| Crystal | Space group | Case | Theory | Remark | Result | observed |
|---|---|---|---|---|---|---|
| BiScO4 | P-1 | - | hybrid DFT (HSE06) | - | calculated smallest direct gap 2.49 eV; calculated Eg (with SOC) 2.49 eV | - |
| Co2FeSi | #225 | (331) face | DFT (r2SCAN) | - | workfunction 4.4 eV | - |
| Cs2KCrF6 | Fm-3m | - | r2SCAN+U | - | average volume per atom 18 Å^3/atom | volume = 18.25 Å³/atom (diffraction) |
| Hf2BAsO8 | #5 | - | DFT (r2SCAN) | - | formation energy per atom -2.7 eV/atom | - |
| fresnoite-type K2V3O8 | - | - | r2SCAN+U | - | density 2.87 g/cc; energy above the lowest-energy combination of other phases -16 meV atom⁻¹ | - |
| YAl3O6 | C2/c | - | DFT (r2SCAN) | - | net magnetic moment μ 0.0 μB/atom | - |
| KHf20HTe8 | P1 | - | r2SCAN+rVV10 | - | calculated bandgap energy 0.0 eV | - |
| MoTe2O7 | #14 | Co in an interstitial position (Co_i) | r2SCAN+rVV10, against HSE06's band edges | - | deepest defect level measured from the nearest band edge 1.58 eV; donor transition level below the conduction band minimum 0.97 eV; energy of the defect's acceptor level (E_VBM = 0) 3.36 eV | - |
| HfZrN2Cl2 | #160 | - | hybrid DFT (HSE06) | - | calculated smallest direct gap 3.34 eV | - |
| Y4TiGe3O14 | #166 | - | DFT (r2SCAN) | - | calculated smallest direct gap 3.55 eV | - |
| Cu3Mg2SbO6 | #12 | - | hybrid DFT (HSE06) | - | calculated smallest direct gap 2.47 eV; calculated Eg (with SOC) 2.46 eV | - |
| L12 Pd3Au | - | - | DFT (r2SCAN) | the magnetic order is undecided | highest magnetic moment on any atom 0.26 Bohr magnetons; net magnetization 0.14 T; magnitude of the spin polarization at the Fermi level 34 %; energy of the lowest non-ferromagnetic order relative to the ferromagnetic state 3 meV per magnetic atom | - |
| CuSc2SbTe2 | #10 | (001) face | r2SCAN+rVV10 | - | surface energy per unit area 0.2 J/m2 | - |
| Na2ReN3 | Cmc21 | - | DFT (r2SCAN) | - | formation energy per atom -0.4 eV/atom | - |
| CaLu5Sc5SiO18 | #7 | - | r2SCAN0 | - | calculated bandgap energy 5.9 eV | - |
| WRu15Si16 | #225 | - | DFT (r2SCAN) | - | modulus of rigidity (G) 111 GPa; E-modulus 294 GPa | - |
| Ge3Ir2S3 | #148 | - | DFT (r2SCAN) | - | average volume per atom 18 Å^3/atom | - |
| Rb2BiInS4 | #13 | - | r2SCAN+rVV10 | - | modulus of rigidity (G) 25 GPa; E-modulus 64 GPa | - |
| LiMg2Zn3 | P63/mmc | - | DFT (r2SCAN) | - | formation energy per atom -0.2 eV/atom | - |
| CrW6Mo7Te28 | #174 | - | hybrid DFT (HSE06) | - | calculated smallest direct gap 0.92 eV; calculated Eg (with SOC) 0.81 eV | - |
| CsSrRu4As4 | #129 | - | DFT (r2SCAN) | - | net magnetic moment μ 0.0 μB/atom | - |
| Ba3CrO5 | #140 | - | r2SCAN+U | - | bulk modulus B0 78 GPa | - |
| Ca3CdO4 | #123 | - | hybrid DFT (HSE06) | - | calculated bandgap energy 3.2 eV | - |
| potassium perruthenate | #88 | - | DFT (r2SCAN) | - | net magnetic moment μ 0.0 μB/atom | - |